Formula & Space group & System & lab value & Functional & Volume [Å³ per atom] \\
\hline
Cd4Se3Te & Cm, No. 8 & under biaxial strain of +2.4% in the (100) plane & - & MACE-MPA-0 (machine-learned potential) & 32.8 \\
VPd5 intermetallic & Cmmm, No. 65 & under biaxial strain of -0.8% in the (100) plane & - & SOGGA & 14.0 \\
Ca2OS & I-42d, No. 122 & - & - & DFT (r2SCAN) & 20.6 \\
barium lead zirconium oxide BaPbZr2O6 & Pmm2, No. 25 & - & - & DFT (r2SCAN) & 14.8 \\
SrNb2O6 & P-31m & -1.6% biaxial strain in the (0001) plane & unstrained SrNb2O6 (P21/c): volume = 13.18 Å³/atom (diffraction) & DFT (PBEsol) & 14.0 \\
Ti2PSb & P63/mmc, No. 194 & - & - & vdW-DF2 & 19.6 \\
CB4Cl6O & R3m & at 1 GPa & CB4Cl6O (R3m) at ambient pressure: volume = 22.69 Å³/atom (292 K, diffraction) & HSE06+D3 & 20.6 \\
Mg2Zn3SSe4 & R3m & -1.5% biaxial strain in the (10-10) plane & - & DFT (PBEsol) & 22.8 \\